Computed values

compound  symmetry  system  method  remark  result  observed
SnSi2O6  C2  -  HSE06 hybrid DFT  -  computed band-gap energy 5.33 eV  -
chalcopyrite magnesium germanium diphosphide  -  under 1.5 GPa  r2SCAN meta-GGA  without LO-TO splitting  highest-frequency Γ mode without LO–TO splitting 400 cm⁻¹  -
TiHf2S5Se  Cm  -  RS-DDH  -  computed lowest direct band-gap energy E_dir 1.115 eV  -
Ti2Ge  P-62m  -  vdW-DF-cx  doubtful: it includes the strain energy of another functional's geometry  E_f -0.66 eV/atom  -
Rh3BaB2  P6/mmm  -  optB88-vdW  -  N(E) within ~0.2 eV of EF 0.322 states/eV per atom  -
ordered TiTaSi0.25Ge0.75  Amm2  ε_biax = +2.4% in the (100) plane  HSE06 hybrid DFT  -  N(E) within ~0.4 eV of EF 0.434 states/eV per atom; elastic strain energy 23.25 meV/atom; ⟨σ∥⟩ (tension positive) 8.842 GPa  -
Pd3La4O8  I4/mmm  ε_biax = +0.8% in the (001) plane  DFT (PBEsol)  -  atomic volume 14.4 Å³ per atom  -
Na2KP  Pmmn  -  HSE06 hybrid DFT  -  lattice constant a 4.923 angstrom; unit cell dimension b 6.445 angstrom; lattice parameter c 7.080 angstrom; ρ 1.716 g cm⁻³; average nearest-neighbor distance ⟨dNN⟩ 3.062 angstrom; smallest first-neighbour distance of phosphorus 2.926 angstrom  -
Li6Cl2IBr3  P1  -  DFT (PBEsol)  -  bulk modulus 21 GPa  -
PtAl3  R-3m  -  DFT (PBEsol)  without LO-TO splitting  highest-frequency Γ mode without LO–TO splitting 363 cm⁻¹  -
PdAu  C2/m  -  EAM (force field)  without LO-TO splitting  highest-frequency Γ mode without LO–TO splitting 169 cm⁻¹  -
NiCuO2  C2/m  ε_biax = -0.5% in the (001) plane  DFT (PBEsol)  -  atomic volume 9.2 Å³ per atom  -
ordered AlAs0.5P0.5  R3m  -  DFT (PBEsol)  -  birefringence Δn (ne − no) -0.002  -
Cu2CaGeS4  I222  -  GW (G0W0 from HSE06)  -  computed band-gap energy 2.59 eV  -
Ag2BiAsO6  C2  -  HISS  -  atomic volume 13.6 Å³ per atom  -
NiCoRuW  Pmmm  -  PET-OMat-S (machine-learned potential)  -  E_f -0.03 eV/atom  -
PbBr3  C2/m  -  DSH+SOC  -  computed lowest direct band-gap energy E_dir 3.300 eV  -
Lu2Ge2O7 (lutetium digermanate)  C2/m  -  HSE06 hybrid DFT  -  atomic volume 13.7 Å³ per atom  Lu2Ge2O7 (P41212): volume 12.57 Å³/atom (diffraction)
thortveitite-type indium digermanate  C2/m  shear strain of +3.6% between the [100] and [010] directions  r2SCAN meta-GGA  without LO-TO splitting  highest-frequency Γ mode without LO–TO splitting 1020 cm⁻¹  -
ordered TiPtS3.5Te0.5  Cm  -  HSE06 hybrid DFT  -  computed band-gap energy 0.56 eV  -
CsGeSbI6  P312  under 1 GPa  PBE0  -  computed band-gap energy 3.67 eV  -
MgYAu2Cd2  P-3m1  +0.5% biaxial strain in the (0001) plane  PET-MAD-S 1.6 (machine-learned potential)  -  atomic volume 21.2 Å³ per atom  -
ZrTe (zirconium monotelluride)  P63mc  -  DFT-LDA  -  atomic volume 26.3 Å³ per atom  ZrTe (P-6m2): volume 23.68 Å³/atom (diffraction)
HfPbGe2O8  Pmmm  -  DFT (PBEsol)  -  bulk modulus 201 GPa  -